## ZrVSb (space group P4/nmm), (001) surface
r2SCAN+rVV10 results
work function Φ: 3.2 eV

## La2O2Se (space group P-3m1)
DFT-r2SCAN results
formation energy from the elements: -3.4 eV atom⁻¹

## ScInF6 (space group P2/c), (001) surface, against: InP
band alignment (HSE06, as a correction to r2SCAN+rVV10) results
HSE06 conduction band offset relative to InP for the most stable surface: 1.31 eV
hole barrier height Φh from InP (HSE06, most stable facet): 5.17 eV
lowest carrier injection barrier from InP calculated with the HSE06 hybrid functional: 1.31 eV

## LaCuGa3 (space group I4mm)
DFT-r2SCAN results
computed VBM–CBM gap: 0.0 eV
expt.: band gap 0 eV (a metal, no gap)

## YRhSi (space group Pnma), (101) surface
r2SCAN+rVV10 results
specific surface energy: 1.5 J/m2

## C15 Laves phase BaPd2, (111) surface, alt. termination
r2SCAN+rVV10 results
specific surface energy: 1.1 J/m2

## LaBiNiO6 (space group P312)
r2SCAN+U results
volume: 14 Å^3/atom

## NaMgH3 (space group Pnma), element: H, temperature: 600, vacancies: 2
PET-MAD, by classical dynamics results
log10 of the H tracer diffusion coefficient (or its upper bound) at 600 K with 2% H vacancies, from MD with a universal interatomic potential: -6.03 cm²/s
base-10 logarithm of the hydrogen ion conductivity (or its upper limit) at 600 K with 2% vacancies on the hydrogen sublattice from molecular dynamics using a universal machine-learning potential: -0.63 S/cm
activation energy of hydrogen self-diffusion with 2% vacancies on the hydrogen sublattice from molecular dynamics with a universal machine-learning interatomic potential: 0.27 eV

## SrCuPS4 (space group Cc)
DFT-r2SCAN results
formation energy from the elements: -1.0 eV atom⁻¹

## L1_2 phase of Ni3Pt with Pt richness equal to 1
VASP (PBEsol) results
average work function: 5.34 eV
work-function variation: 120 meV
average surface stress τ_avg: 2.63 N/m

## LaThMg4 (space group F-43m)
DFT-r2SCAN results
formation energy from the elements: -0.1 eV atom⁻¹

## WC on 2.6 nm HfO2 and 0.5 nm SiO2, oxygen plane with 2 C
DFT-PBE results
work of separation: 7.13 J/m2